First-principles data

Task: estimate the r2SCAN+SOC result for Ir5Pt (Cmmm) (-1% biaxial strain in the (001) plane).
Answer: calculated band-gap energy 0.00 eV

Q: What does PET-OMat-S (machine-learned potential) give for ordered FeSn1.5Si0.5 (I4mm)?
A: The formation energy per atom is 0.08 eV/atom.

Measurements on unstrained NiWO4 (P2/c) find a volume of 10.65 Å³/atom (diffraction).
Q: What does SevenNet-l3i5 (machine-learned potential) give for NiWO4 (P2/c) (+3% biaxial strain in the (100) plane) (remark: not the ground state)?
A: The volume per atom is 11.6 Å3/atom.

Task: estimate the HSE06 result for trigonal BaSi2 (at a pressure of 2 GPa) (remark: doubtful).
Answer: mean Fermi speed 6.805 10⁵ m/s